Simulation summary

When ordered Ba2Si0.5Ge0.5O4 (Pmn21, orthorhombic) is calculated with SevenNet-0 (machine-learned potential), the formation energy is -2.77 eV/atom.
When C2Ga2Nb3V (P3m1, trigonal) is calculated with MS-B86bl, the density of electronic states g(E) within roughly 0.2 eV on either side of the Fermi level is 0.472 states/eV per atom.
When Ge2Si (P3m1, trigonal) (-0.75% biaxial strain in the (0001) plane) is calculated with GFN1-xTB (tight binding), the strain energy Es is 1.281 meV/atom and the mean biaxial stress (tension positive) is -1.174 GPa.
When CGa2S (I-42d, tetragonal) is calculated with PBEsol, the Debye characteristic temperature from elastic data is 488.4 K.
We ran HSE06 on ordered Zr0.5Ti1.5N (Amm2, orthorhombic) and found that its density of electronic states g(E) within roughly 0.2 eV on either side of the Fermi level is 0.347 states/eV per atom.
When BaPtSb (P-6m2) is calculated with LDA, the density of electronic states g(E) within roughly 0.2 eV on either side of the Fermi level is 0.692 states/eV per atom and the average vF is 4.312 10⁵ m/s.
We ran HSE06 on ScGaN2 (Pmm2) and found that its calculated minimum direct band gap is 2.479 eV.
When Ba2BrInO3 (P4/nmm, tetragonal) is calculated with GW (G0W0 from PBE), the calculated minimum direct band gap is 3.710 eV.
We ran PET-MAD-S 1.6+D3(BJ) (machine-learned potential) on CIN (R3m) (at 2 GPa) (remark: without LO-TO splitting) and found that its highest-frequency Γ mode without LO–TO splitting is 2154 cm⁻¹. Measurements on CIN (R3m) at ambient pressure find a highest zone-centre phonon of 2172 cm⁻¹ (78 K, Raman).
When FeO2 (P42nm, tetragonal) (+1.6% uniaxial strain along [100]) is calculated with HSE06, the magnetic moment is 0.00 μB per atom.
We ran HSEsol on Al5As2BiP2 (R3m, rhombohedral) and found that its cell volume per atom is 23.1 Å³/atom.
We ran GFN1-xTB (tight binding) on ordered In0.25Ga0.75P0.75As0.25 (Amm2, orthorhombic) (-1% uniaxial strain along [001]) and found that its lowest zone-center optical phonon frequency (negative if imaginary) is 49.24 cm⁻¹.
When In2La3Zn (P4/mmm, tetragonal) is calculated with HSE06, the density of electronic states g(E) within roughly 0.2 eV on either side of the Fermi level is 0.577 states/eV per atom, the shear modulus (VRH average) is 28.72 GPa, the Young's modulus (Voigt–Reuss–Hill average) is 72.04 GPa, the elastic tensor component C11 is 72.44 GPa, the elastic tensor component C12 is 35.01 GPa and the elastic tensor component C13 is 38.97 GPa.
When Sn3S5Te (P3m1) (on the lattice of Zr3S5Te) is calculated with r²SCAN+rVV10, the mean NN distance is 2.621 angstrom and the d_avg (Sn site to first-shell neighbours) is 2.588 angstrom.
We ran DD-RSH-CAM on S6SnTiZr (Cm, monoclinic) (+1.6% biaxial strain in the (001) plane) and found that its calculated minimum direct band gap is 1.850 eV.
When MnPtNi2N (P4/mmm) is calculated with PBEsol, the formation energy is -0.21 eV/atom.
We ran r²SCAN on GeN2O8Sr (C2/m, monoclinic) (remark: without LO-TO splitting) and found that its highest-frequency Γ mode without LO–TO splitting is 1113 cm⁻¹.
We ran rev-vdW-DF2 on F6SrTi (R-3m, rhombohedral) and found that its formation energy is -3.71 eV/atom.
We ran PET-MAD-S 1.6 (machine-learned potential) on ordered In0.5Ga0.5P0.25Sb0.75 (P3m1, trigonal) and found that its shear modulus (VRH average) is 24.29 GPa, its Young's modulus (Voigt–Reuss–Hill average) is 62.43 GPa, its elastic tensor component C11 is 79.41 GPa, its elastic tensor component C12 is 33.71 GPa, its elastic tensor component C13 is 26.54 GPa and its elastic tensor component C33 is 105.5 GPa.
When F6InNi (R-3, rhombohedral) (+1.5% uniaxial strain along [0001]) is calculated with PET-OMat-S (machine-learned potential), the strain energy Es is 0.528 meV/atom and the uniaxial tensile stress (negative in compression) is 0.859 GPa.
We ran r²SCAN+D4 on FLuO (P21/c, monoclinic) and found that its highest Γ-point phonon frequency of the simulation cell is 642.2 cm⁻¹.
We ran WC on F4La3O4Y (I4mm, tetragonal) (remark: doubtful: it includes the strain energy of another functional's geometry) and found that its ΔH_mix relative to YOF (P4/nmm) and LaOF (P4/nmm) is 15.62 meV/atom.
We ran MACE-MPA-0 (machine-learned potential) on Ti3Nb3Pt2 (Pmm2) and found that its cell volume per atom is 16.8 Å³/atom.
We ran PBEsol on rock-salt SrTe (Fm-3m) and found that its formation energy is -1.74 eV/atom.
We ran RPA@r²SCAN on NiTa3 (Pm-3n, cubic) and found that its formation energy is -0.03 eV/atom.
We ran r²SCAN on emplectite BiCuS2 (-2.4% uniaxial strain along [001], other dimensions held) and found that its strain energy Es is 3.409 meV/atom and its uniaxial tensile stress (negative in compression) is -2.141 GPa.
When ordered AlAs0.8Sb0.2 (R3m, rhombohedral) is calculated with r²SCAN, the crystal density is 3.829 g/cm3, the mean NN distance is 2.476 angstrom, the lattice parameter a is 4.084 angstrom, the lattice constant c is 50.11 angstrom and the mean distance d_avg of the 4 nearest atoms from the Al site is 2.504 angstrom.
We ran r²SCAN on anti-Ruddlesden–Popper Bi2Ca4O and found that its calculated minimum direct band gap is 1.476 eV.
We ran LDA on CdCsCuSe2 (Cmme, orthorhombic) and found that its me* is 0.25 m_e.
We ran r²SCAN on GeSi3Sn2 (I-4m2, tetragonal) and found that its orientationally averaged effective hole mass (harmonic average) is 0.118 m_e.
When NiAs-type NbS (+2% uniaxial strain along [1-100]) is calculated with HSE06, the cell volume per atom is 15.4 Å³/atom. As measured, unstrained NbS (P63/mmc) has a volume of 15.42 Å³/atom (diffraction).
We ran MACE-MPA-0 (machine-learned potential) on OTiY (P4/nmm, tetragonal) and found that its formation energy is -1.92 eV/atom.